Computed values

Calculations on L12 NiPt3 with r²SCAN yield a main component Vzz of the EFG tensor at Ni of 0.00 ×10²¹ V/m².
Calculations on Fr2Li2P2Se6 [No. 12] with r2SCAN+rVV10 yield a distance to the convex hull of 12 meV atom⁻¹, a crystal density of 4.52 g cm⁻³ and a formation enthalpy with spin-orbit coupling of -0.893 eV/atom.
With r²SCAN, we obtain for Co2MgZr3 [No. 123] an electronic DOS at the Fermi energy of 0.55 per eV per atom.
Calculations on Al2La6Pd [No. 189] with r²SCAN yield an Al 3p orbital occupancy per atom of 2.0 and an EF-referenced center of mass of the occupied Al 3p partial DOS of -1.20 eV.
Calculations on pyrite-type platinum diarsenide with GW (G0W0 from r2SCAN) yield a QP weight at the VBM of 0.79 and a QP weight at the CBM of 0.78.
With r2SCAN+rVV10, we obtain for Cl4Cs2S2U [No. 12] a mean Bader atomic volume of cesium of 36.3 Å3, a mean Bader atomic volume of uranium of 17.1 Å3, a mean Bader atomic volume of sulfur of 32.6 Å3 and a mean Bader atomic volume of chlorine of 30.7 Å3.
With r²SCAN, we obtain for La4Mg [No. 139] a reflectance at 450 nm of 66 %, a reflectance at 550 nm of 63 %, a reflectance at 633 nm of 63 % and a reflectance at 650 nm of 63 %.
Calculations on AgPd(CO3)2 [P-1] with r²SCAN yield an elastic modulus c24 of 1.2 GPa, an elastic modulus c25 of 3.8 GPa, an elastic modulus c26 of -3.5 GPa, an elastic modulus c34 of -5.3 GPa, an elastic modulus c35 of 3.4 GPa and an elastic modulus c36 of -3.3 GPa.
Calculations on F2Na9O20Si4U3 [No. 10] with r2SCAN+U yield a fully spin-polarised energy range at the top of the valence band of 1.48 eV and an E_CBM(opposite spin) − E_CBM of 0.00 eV.
Calculations on C11H8ClN3O [No. 2] with r2SCAN+rVV10 shifted to the HSE06 gap yield a n (λ = 589 nm, E at 23° to b) of 1.54, a principal index of refraction at λ = 589 nm with vibration direction 40° from c of 2.03 and an index of refraction at 589 nm along a principal axis tilted 44° from a of 2.16.
Calculations on CaGa6Mg6 [No. 71] with r²SCAN (remark: metallic, and in good metals electrons carry most of the heat) yield a Pugh's ductility index (B/G) of 2.17, a longitudinal elastic wave velocity (vl) of 4.65 km/s, a shear wave velocity of 2.49 km/s, a mean acoustic wave velocity of 2.78 km/s, a Debye temperature (ΘD) of 305 K and an amorphous limit of the lattice thermal conductivity of 0.73 W/m·K.
Calculations on Ca2Ge2Pd5Sn [No. 127] with r²SCAN yield a heat of formation of -0.66 eV/atom.
With r²SCAN, we obtain for Cu2LaSbSn [No. 129] an Im ε_inter at ħω = 0.5 eV of 38, an Im ε_inter at ħω = 0.75 eV of 26, an Im ε_inter at ħω = 1 eV of 25, an Im ε_inter at ħω = 1.25 eV of 26, an Im ε_inter at ħω = 1.5 eV of 22 and an Im ε_inter at ħω = 2 eV of 22.
With r2SCAN+rVV10, we obtain for OSe3Te [No. 1] an elastic modulus c11 of 20.3 GPa, an elastic modulus c12 of 5.7 GPa, an elastic modulus c13 of 6.1 GPa, an elastic modulus c22 of 20.9 GPa, an elastic modulus c23 of 13.5 GPa and an elastic modulus c33 of 16.5 GPa.
With r²SCAN, we obtain for Mg4RhPd3 [R-3m] an Im ε_inter at ħω = 3 eV of 7.6 and an Im ε_inter at ħω = 5 eV of 4.4.
With r2SCAN+rVV10 shifted to the HSE06 gap, we obtain for BaCe2ZnP4 [Cmcm] a theoretical absorption edge offset above Eg of 0.20 eV, a direct-transition absorption onset at α = 10 × 10⁴ cm⁻¹ of 1.34 eV, an α at 589 nm (direct transitions only) of 49 per μm and an ideal PCE at 0.5 μm absorber thickness (direct transitions only) of 25.4 %.
Calculations on C18H18AuN6NaO2S6 [P-1] with r2SCAN+rVV10 yield an elastic modulus c24 of 8.2 GPa, an elastic modulus c25 of -1.4 GPa, an elastic modulus c26 of -2.6 GPa, an elastic modulus c34 of 6.0 GPa, an elastic modulus c35 of 4.5 GPa and an elastic modulus c36 of -0.9 GPa.
Calculations on the 99Ru Mössbauer spectrum of AlRu2Si [No. 225] with r²SCAN yield a chemical isomer shift of Ru relative to ruthenium metal of -0.43 mm/s and a Ru Mössbauer quadrupole coupling constant e²qQ of 0.00 mm/s.
Calculations on Fe6Ga6Gd [No. 71] with r²SCAN yield a total magnetic moment per atom of 0.47 μB per atom. As measured, Gd0.076923Fe0.461538Ga0.461538 (alloy, Immm) has a saturation moment per atom of 0.34 μB (5 K, SQUID).
Calculations on Y2Ge2O7 [P43212] with r2SCAN+SOC yield a VB spin splitting of 1 meV and a magnitude of the conduction-band spin splitting of 0.00 meV.
Calculations on chalcopyrite ZnSiAs2 [I-42d] with GW (G0W0 from r2SCAN) yield a theoretical Eg of 1.93 eV. Experiment gives it a band gap of 1.7 eV (chalcopyrite, 300 K, direct).
Calculations on Cr3FeW2 [No. 166] with r²SCAN yield a volume-normalised absorption cross-section of a small spherical particle in water over 400–700 nm of 8.8 μm²/μm³ and a volume-normalised absorption cross-section of a small spherical particle in water over 700–1350 nm of 3.1 μm²/μm³.
Calculations on Hf2Ni3Ti [No. 59] with r²SCAN yield an Im ε_inter at ħω = 3 eV of 18 and an Im ε_inter at ħω = 5 eV of 9.0.
With r²SCAN, we obtain for FePt9Y2 [No. 123] a ρλ product along the least favorable axis of 20.2 ×10⁻¹⁶ Ω m² and a transport spin polarisation of 8 %.
With r²SCAN, we obtain for Co3Hf4Ir [No. 166] a Hf 5d orbital occupancy per atom of 3.1, an EF-referenced center of mass of the occupied Hf 5d partial DOS of -2.84 eV, a Co 3d orbital occupancy per atom of 7.7, an EF-referenced center of mass of the occupied Co 3d partial DOS of -2.57 eV, an Ir 5d orbital occupancy per atom of 7.9 and an EF-referenced center of mass of the occupied Ir 5d partial DOS of -3.84 eV.
Calculations on Mn9Te8 [No. 1] with HSE yield a theoretical Eg of 0.36 eV.
With r²SCAN, we obtain for Er9Fe10Ge10 [No. 71] a Ge 4p orbital occupancy per atom of 3.2 and an EF-referenced center of mass of the occupied Ge 4p partial DOS of -2.99 eV.
With r2SCAN+rVV10, we obtain for CsDyI6Pb [No. 149] an I 5p orbital occupancy per atom of 5.4 and a mean energy of the filled iodine 5p states measured from the valence band edge of -1.27 eV.
Calculations on AlNb4Te8 [No. 160] with r2SCAN+rVV10 yield a G-modulus of 28.3 GPa, a modulus of elasticity of 73.6 GPa, a Poisson coefficient of 0.30, a crystal density of 6.69 g cm⁻³, a bulk modulus (K) of 61.7 GPa and an A^U of 0.26.
With r2SCAN+SOC, we obtain for Sr3CaSb2S [Immm] a VB spin splitting of 0.00 meV, a coefficient α of the SOC-induced valence-band spin splitting of 0.00 eV Å, a magnitude of the conduction-band spin splitting of 0.00 meV and a k-linear conduction-band spin-splitting coefficient of 0.00 eV Å.
Calculations on AlO3Sb [No. 148] with r2SCAN+rVV10 yield an effective mass of conduction electrons within the a–b plane of 0.87 m_e and a conduction-band effective mass along c of 3.8 m_e.
Calculations on Br4HfI2K2 [No. 139] with r2SCAN+rVV10 yield an abs(CQ) for Hf of 1202 MHz, a highest Hf NQR frequency of 258 MHz, a main component Vzz of the EFG tensor at I of 19.4 ×10²¹ V/m², a (Vxx − Vyy)/Vzz at the I site of 0.00, an abs(CQ) for I of 322 MHz and a highest I NQR frequency of 96.6 MHz.